Calculated properties

CoZn [P63/mmc], (10-10) surface, 4.5 Å film; DFT-PBE; theoretical bandgap: 0.0 eV
InGaS₃ [R3c]; HSE06@PBE; theoretical bandgap: 1.3 eV [measured: InGaS3 (P61): band gap 2.73 eV (imaging spectroscopic ellipsometry)]